Calculated properties

Experimentally, GaTe (P63/mmc) has a smallest direct gap of 1.45 eV (film, optical transmission). According to HSE06+D3, beta-GaTe (-1.2% uniaxial deformation along [1-100]) has a calculated band-gap energy of 0.96 eV.

At the DFT (PBEsol) level, PtAu$_3$ (space group No. 12) shows a DOS within ~0.2 eV of E$_F$ of 0.401 states/eV per atom and an average Fermi velocity of 7.645 10⁵ m/s.

At the DFT (PBEsol) level, ScHfN$_2$ (space group No. 166) shows a direction-averaged ρλ of 10.27 10⁻¹⁶ Ω m², a ρλ figure of merit for basal-plane transport of 10.35 10⁻¹⁶ Ω m², a ρλ product along [001] of 10.11 10⁻¹⁶ Ω m², a Hill-averaged Poisson ratio of 0.199, a longitudinal sound speed in the polycrystalline material of 7.277 km s⁻¹ and a transverse wave speed c$_T$ in a polycrystalline solid of 4.463 km s⁻¹.

According to r2SCAN meta-GGA, Ga$_2$Se$_5$ (space group No. 87) has an E$_f$ of -0.46 eV/atom.

According to rVV10+SOC, MnNiSe$_2$ (space group No. 115) (remark: doubtful: the run may have ended in a false, metastable or unconverged electronic or spin state) has a DOS within ~0.2 eV of E$_F$ of 1.163 states/eV per atom, a maximum spin magnetic moment on a single atom of 2.602 μ_B and a largest absolute orbital contribution to an atom's magnetic moment of 0.038 μ_B.

At the HSE06 hybrid DFT level, MoSi (space group No. 221) shows a cell volume per atom of 13.8 A^3/atom.

At the DD-RSH-CAM level, Ba$_2$LaAsO$_6$ (space group No. 225) shows a calculated band-gap energy of 7.08 eV.

At the PET-OMat-S (machine-learned potential) level, MgHfSe$_3$ (space group No. 148) shows a softest optical mode frequency at q = 0 (negative if unstable) of 57.94 1/cm.

At the r2SCAN meta-GGA level, Tl$_3$H$_2$F (space group No. 71) (at 1.5 GPa) shows a softest optical mode frequency at q = 0 (negative if unstable) of -999.8 1/cm.

At the r2SCAN meta-GGA level, Ca$_2$MgPAs (space group No. 36) (+2.4% (010) biaxial strain) shows a static ε$_r$ of 15.3.

According to sX-LDA, B3PAsSb (space group P3m1) has a calculated band-gap energy of 0.75 eV.

At the PET-MAD-S 1.6 (machine-learned potential) level, TaWB (space group No. 63) shows a softest optical mode frequency at q = 0 (negative if unstable) of 115.2 1/cm.

According to PET-OMAD-S (machine-learned potential), Ti$_2$WAl$_3$ (space group No. 65) has a Voigt–Reuss–Hill shear modulus of 69.20 GPa, a Young's modulus E in the Hill approximation of 176.9 GPa, a Hill-averaged Poisson ratio of 0.278, a longitudinal sound speed in the polycrystalline material of 5.896 km s⁻¹, a transverse wave speed c$_T$ in a polycrystalline solid of 3.269 km s⁻¹ and a Debye temperature Θ$_D$ from the average sound velocity of 435.7 K.

At the AM05 level, LaCo2In2B (space group P4/mmm) shows a DOS within ~0.2 eV of E$_F$ of 0.612 states/eV per atom, a spin polarization near E$_F$ of 19.07 % and a maximum spin magnetic moment on a single atom of 0.711 μ_B.

At the MS1 level, SrLuAuS3 (space group Cmcm) shows a calculated band-gap energy of 2.01 eV.

At the DFT (PBEsol) level, YZr3Co6Al2 (space group R3m) shows a cell volume per atom of 14.3 A^3/atom.

According to DFT-LDA, AgTeF$_6$ (space group No. 225) (remark: without LO-TO splitting) has a highest phonon wavenumber at q = 0 (without LO–TO splitting) of 488 1/cm.

At the OFR2 level, NbW2C2 (space group R-3m) shows an E$_f$ of -0.28 eV/atom.

At the DFT (PBEsol) level, HfSc3Ga4Sb4 (space group I4mm) shows a softest optical mode frequency at q = 0 (negative if unstable) of 41.40 1/cm.

At the vdW-DF3-opt1 level, beta-PbO$_2$ (-2.4% (100) biaxial strain) shows a strain energy E$_s$ of 3.422 meV atom⁻¹ and an average of the two in-plane principal stresses (tension taken as positive) of -2.480 GPa.

According to PET-OMat-S (machine-learned potential), Pd$_8$Te (space group No. 139) (+2% strain along [001], no Poisson relaxation) has a softest optical mode frequency at q = 0 (negative if unstable) of 45.27 1/cm.

At the DFT (PBEsol) level, InAl (space group Cmcm) shows a cell volume per atom of 21.1 A^3/atom.

According to r2SCAN meta-GGA, RuIr3 (space group Pmmm) has a DOS within ~0.2 eV of E$_F$ of 0.919 states/eV per atom, a Voigt–Reuss–Hill shear modulus of 245.1 GPa, a Young's modulus E in the Hill approximation of 602.3 GPa, a Hill-averaged Poisson ratio of 0.229, a longitudinal sound speed in the polycrystalline material of 5.910 km s⁻¹ and a transverse wave speed c$_T$ in a polycrystalline solid of 3.505 km s⁻¹.

At the HSE06 hybrid DFT level, PbZnSn$_2$Se$_4$ (space group No. 12) (lattice parameters set to PbCdSn$_2$Se$_4$ values) shows a calculated band-gap energy of 0.62 eV.